Calculated properties

Calculations on rock-salt potassium bromide with B3LYP yield an optical dielectric constant of 2.36. When it is measured, the electronic permittivity is 2.34 (square of refractive index). Calculations on thallous chloride (space group Pm-3m) with HSEsol yield an optical dielectric constant of 5.12. In the lab, it shows an electronic permittivity of 4.76 (293 K). Calculations on X2-Y2SiO5 (space group C2/c) (on the r2SCAN structure) with r²SCAN with independent particles and r²SCAN's gap yield an optical dielectric constant of 3.35. Measurements on it find an electronic permittivity of 3.16 (greatest principal value, infrared generalized ellipsometry). With PBE+D3, we obtain for zirconium(IV) silicate (space group I41/amd) an optical dielectric constant of 4.16. Measurements on it find an electronic permittivity of 3.84 (zircon, at optical frequencies, approximate). With PBE+U, we obtain for scheelite-type lead(II) tungstate an optical dielectric constant of 4.71. Experiment gives PbWO4 (I41/a) an electronic permittivity of 4.3 (single crystal, in the basal plane, 293 K, infrared reflectivity oscillator fit). With revPBE, we obtain for magnesite (MgCO3) (space group R-3c) an optical dielectric constant of 2.72. With PBE0, we obtain for dysprosium ferrite (space group Pnma) an optical dielectric constant of 4.95. With r²SCAN+D3, we obtain for Bi2O2Se (space group I4/mmm) an optical dielectric constant of 10.9. Measurements on it find an electronic permittivity of 13.3 (single crystal, in the basal plane, infrared reflectivity fit). With r²SCAN+D3, we obtain for NdAlO3 (space group R-3c) an optical dielectric constant of 4.25. With BLYP, we obtain for Ag6Mo10O33 (space group P-1) (remark: it relaxed far from the starting structure) an optical dielectric constant of 4.44. With HSE06+D3, we obtain for BaTe4O9 (space group C2/c) an optical dielectric constant of 4.00. Calculations on common salt (crystal structure from r2SCAN with D4 dispersion) with r²SCAN yield an optical dielectric constant of 2.42. Experimentally, it has an electronic permittivity of 2.33 (rocksalt, long-wavelength electronic).